Computed values

Q: What does DFT (r2SCAN) give for LiP2 (space group C2/m)?
A: The average volume per atom is 18.3 A^3/atom.

Task: estimate the DFT (r2SCAN) result for rhenium dioxide (space group P4₂/mnm).
Answer: average volume per atom 10.8 A^3/atom
As measured, ReO2 (Pbcn) has a volume of 10.41 Å³/atom (diffraction).

Task: estimate the r2SCAN+rVV10 result for CuCsSe₄ (space group P2₁2₁2₁).
Answer: average volume per atom 28.6 A^3/atom

Task: estimate the r2SCAN+D4 result for LiTiOF3 (space group P1).
Answer: average volume per atom 10.8 A^3/atom